First-principles data

ordered Cd0.75Zn0.25Se0.5Te0.5 [Cm, no. 8], (010) facet, 6.6 Å film by rSCAN → theoretical band gap 1.83 eV
ordered BiSBr0.75Cl0.25 [Pm, no. 6] by PBE+D3 → theoretical band gap 1.87 eV
GaCu2ScO4 [P-3m1, no. 164], (11-20) facet, 6.2 Å film by DFT-HSE06 → theoretical band gap 2.43 eV
La3Sn7 [Cmmm], (100) surface, 9.1 Å film by PW91 → theoretical band gap 0.00 eV
Mg2HgZnO4 [Amm2] by PBE+D3 → theoretical band gap 0.71 eV
HfSn3Se8 [P2/m], sheet, 1 layer by DFT-r2SCAN → theoretical band gap 0.33 eV
ordered Mg0.5Cd0.25Zn0.25O [P3m1, no. 156], (11-20) facet, 6.6 Å film by DFT-HSE06 → theoretical band gap 3.20 eV
AuPd [R-3m, no. 166], (11-20) facet, 8.4 Å film by DFT (LDA) → theoretical band gap 0.00 eV
CdSnSSe [R3m, no. 160] by DFT-r2SCAN → theoretical band gap 0.72 eV
rhombohedral WS2, two-dimensional crystal, 3 layers by HSE06@PBE → theoretical band gap 1.64 eV [expt.: WS2 (R3m): optical gap = 2.02 eV (film, 1 layer, photoluminescence band centre)]
InGaN2 [R-3m], (11-20) surface, 4.7 Å film by DFT-PBE → theoretical band gap 0.00 eV [expt.: In0.5Ga0.5N (alloy, wurtzite, P63mc): band gap = 1.75 eV (film, 295 K, optical absorption)]
tetragonal SiS2 by HSEsol → theoretical band gap 3.95 eV
Cd3Te2Se [Cm, no. 8] by SCAN → theoretical band gap 0.66 eV
Mg3ICl5 [P31m, no. 157], two-dimensional crystal, 2 layers by HSE06@PBE → theoretical band gap 6.01 eV
Nb2C [P-3m1, no. 164], (10-10) facet, 13.6 Å film by DFT-PBE → theoretical band gap 0.00 eV [expt.: bulk NbC0.5 (alloy, orthorhombic): band gap = 0 eV (a metal, no gap)]
fluorite-type PtAl2 [Fm-3m] by rev-vdW-DF2 → theoretical band gap 0.00 eV [expt.: band gap = 0 eV (a metal, no gap)]